When HgZn2STe2 (space group P3m1) is calculated with PET-OMat-S (machine-learned potential), the K0 is 43 GPa.
We ran EAM (force field) on PtAgCu2 (space group C2/m) and found that its K0 is 128 GPa.
When RbAlSiO4 (space group P6_3) is calculated with SevenNet-l3i5 (machine-learned potential), the K0 is 62 GPa.
We ran SevenNet-l3i5 (machine-learned potential) on TaNb2CN2 (space group Cm) and found that its K0 is 294 GPa.
When ordered Sn0.25Ge0.125Si0.625 (space group Cmm2) is calculated with GFN1-xTB (tight binding), the K0 is 71 GPa.
When TaFe2 (space group Fd-3m) is calculated with EAM (force field), the K0 is 224 GPa.
When W (space group Im-3m) is calculated with PBE, the K0 is 308 GPa. As measured, it has a bulk modulus of 323.2 GPa (bcc).
When ordered SnSe0.75S0.25 (space group Pm-3m) is calculated with PBE, the K0 is 51 GPa.
We ran PET-OMAD-S (machine-learned potential) on GaP (space group P-6m2) and found that its K0 is 82 GPa. When GaP (zincblende, F-43m) is measured, the bulk modulus is 88 GPa.
We ran LDA on cubic PbZrO3 (space group Pm-3m) and found that its K0 is 182 GPa. As measured, PbZrO3 (Pbam) has a bulk modulus of 102 GPa.
When GeSiO4 (space group Cmmm) is calculated with PBE, the K0 is 227 GPa.
When V2MnNi (space group P4/mmm) is calculated with SevenNet-l3i5 (machine-learned potential), the K0 is 166 GPa.
When Sn2Ge5C (space group P3m1) is calculated with GFN1-xTB (tight binding), the K0 is 74 GPa.
When PbSnTe2 (space group P4/mmm) is calculated with PET-OMat-S (machine-learned potential), the K0 is 38 GPa.
When thortveitite-type Cd2As2O7 (space group C2/m) is calculated with PBE, the K0 is 90 GPa.
We ran MACE-MPA-0 (machine-learned potential) on ordered Mg0.8Zn0.2S (space group I4/m) and found that its K0 is 73 GPa.
When RuV2NbO8 (space group C2/m) is calculated with PET-OMat-S (machine-learned potential), the K0 is 189 GPa.
When CdAg (space group Pm-3m) is calculated with PET-OMat-S (machine-learned potential), the K0 is 71 GPa.
We ran PET-OMAD-S (machine-learned potential) on Sn4C3Ge (space group P-4m2) and found that its K0 is 99 GPa.
We ran PBEsol on InGaAlSb3 (space group P3m1) and found that its K0 is 49 GPa.
We ran r2SCAN on ordered Si0.625Ge0.375 (space group P-43m) and found that its K0 is 88 GPa.
When CdHg4ZnSe6 (space group Cm) is calculated with PBEsol, the K0 is 53 GPa.
We ran SevenNet-0 (machine-learned potential) on Ta3Hf2ZrSb2 (space group Pm) and found that its K0 is 145 GPa.
We ran rigid-ion Morse (force field) on ordered Mg0.5Zn0.5GeO3 (space group R3) and found that its K0 is 189 GPa.
We ran r2SCAN on wurtzite AlP (space group P63mc) and found that its K0 is 91 GPa. When AlP (F-43m) is measured, the bulk modulus is 95 GPa.
When ordered HfS1.5Te0.5 (space group Ima2) is calculated with MACE-MPA-0 (machine-learned potential), the K0 is 36 GPa.
We ran LDA on ZrSiTe (space group P4/nmm) (remark: doubtful: it relaxed to a cell whose proportions differ from the given one's by over 8%) and found that its K0 is 67 GPa. In experiments on it, the bulk modulus is 40.9 GPa (single crystal, high-pressure single-crystal X-ray diffraction).
When MgGeCSe (space group R3m) is calculated with MACE-MPA-0 (machine-learned potential), the K0 is 57 GPa.
When FeAg3 (space group Pmm2) is calculated with PET-OMat-S (machine-learned potential), the K0 is 97 GPa.
We ran PET-OMAD-S (machine-learned potential) on In4Al2P5Sb (space group Pm) and found that its K0 is 64 GPa.
We ran PET-OMat-S (machine-learned potential) on Ta3Si3CGe5 (space group P3m1) and found that its K0 is 86 GPa.
When Heusler LiPd2Ge (space group Fm-3m) is calculated with r2SCAN, the K0 is 134 GPa.